Calculated properties

compound, symmetry, system, theory, atomic volume [Å3/atom], expt.
orthorhombic ordered Ta1.5Nb0.5O5, Amm2, -0.8% (001) biaxial strain, SevenNet-l3i5 (machine-learned potential), 18, -
orthorhombic MoW2O9, Cmmm, -3% (010) biaxial strain, DFT (PBEsol), 14, -
cubic NbZrSrKO6, F-43m, -, optB88-vdW, 14, -
orthorhombic perovskite PbBaO3, -, starting space group Imma, MACE-MPA-0 (machine-learned potential), 16, volume 15.44 Å³/atom (diffraction)
monoclinic AlScIn2O6, Cm, uniaxial [100] strain of -2%, PET-OMat-S+D3(BJ) (machine-learned potential), 12, -
monoclinic ordered InSe0.5S0.5, Cm, -, PBE+D3(BJ), 28, -
2H-MnBaO3, P63/mmc, ferromagnetic order, DFT (PBEsol), 14, MnBaO3 (P63/mmc): volume 13.54 Å³/atom (diffraction)
trigonal NdLaO3, P3m1, -0.5% (0001) biaxial strain, SevenNet-0+D3(BJ) (machine-learned potential), 16, -